Simulation summary

G0W0 with the Bethe-Salpeter equation (from r2SCAN) run on rhombohedral SnGeO3 (No. 148) (remark: estimated for the indirect exciton, with the direct one at 4.17 eV) finished: calculated E_g^opt (G0W0+BSE) = 3.12 eV
G0W0 with the Bethe-Salpeter equation (from r2SCAN) run on Ga-jadeite (NaGaSi2O6) finished: calculated E_g^opt (G0W0+BSE) = 7.31 eV, energy of the lowest-lying direct excitonic state at the G₀W₀+BSE level = 7.40 eV, calculated exciton binding energy E_b accounted for in the optical band gap = 0.63 eV
G0W0 with the Bethe-Salpeter equation (from r2SCAN) run on hexagonal Ga(IO3)3 (No. 173) finished: calculated E_g^opt (G0W0+BSE) = 4.69 eV, energy of the lowest-lying direct excitonic state at the G₀W₀+BSE level = 4.75 eV, calculated exciton binding energy E_b accounted for in the optical band gap = 0.98 eV; vs observed: band gap 3.94 eV (powder, optical measurement)
G0W0 with the Bethe-Salpeter equation (from r2SCAN) run on Mg2AuTaO6 (P21/m) (remark: estimated for the indirect exciton, with the direct one at 2.32 eV) finished: calculated E_g^opt (G0W0+BSE) = 2.15 eV
G0W0 with the Bethe-Salpeter equation (from r2SCAN) run on orthorhombic TeO2 (No. 19) (remark: estimated for the indirect exciton, with the direct one at 4.52 eV) finished: calculated E_g^opt (G0W0+BSE) = 4.39 eV; vs observed: TeO2 (α, P41212): optical gap 3.75 eV
G0W0 with the Bethe-Salpeter equation (from r2SCAN) run on RbBrO3 (R3m) finished: calculated E_g^opt (G0W0+BSE) = 5.42 eV, energy of the lowest-lying direct excitonic state at the G₀W₀+BSE level = 5.42 eV, calculated exciton binding energy E_b accounted for in the optical band gap = 1.60 eV
G0W0 with the Bethe-Salpeter equation (from r2SCAN) run on double perovskite Ba2ZnWO6 finished: calculated E_g^opt (G0W0+BSE) = 3.94 eV, energy of the lowest-lying direct excitonic state at the G₀W₀+BSE level = 4.00 eV, calculated exciton binding energy E_b accounted for in the optical band gap = 0.90 eV
G0W0 with the Wannier-Mott model (from r2SCAN) run on tetragonal Li2SrSiSe4 (No. 121) (remark: with the binding by the Wannier-Mott model) finished: calculated E_g^opt (G0W0+BSE) = 3.60 eV, energy of the lowest-lying direct excitonic state at the G₀W₀+BSE level = 3.60 eV
G0W0 with the Wannier-Mott model (from r2SCAN) run on orthorhombic YAlN2 (No. 26) (remark: estimated for the indirect exciton, with the direct one at 3.42 eV, and with the binding by the Wannier-Mott model) finished: calculated E_g^opt (G0W0+BSE) = 2.76 eV
G0W0 with the Bethe-Salpeter equation (from r2SCAN) run on triclinic CdGe2O5 (No. 2) (remark: estimated for the indirect exciton, with the direct one at 4.20 eV) finished: calculated E_g^opt (G0W0+BSE) = 4.01 eV
G0W0 with the Bethe-Salpeter equation (from r2SCAN) run on rhombohedral LiYS2 (No. 166) (remark: estimated for the indirect exciton, with the direct one at 4.24 eV) finished: calculated E_g^opt (G0W0+BSE) = 3.16 eV
G0W0 with the Wannier-Mott model (from r2SCAN) run on tetragonal ordered Mg0.5Cd0.25Zn0.25Se (No. 121) (remark: with the binding by the Wannier-Mott model) finished: calculated E_g^opt (G0W0+BSE) = 3.24 eV, energy of the lowest-lying direct excitonic state at the G₀W₀+BSE level = 3.24 eV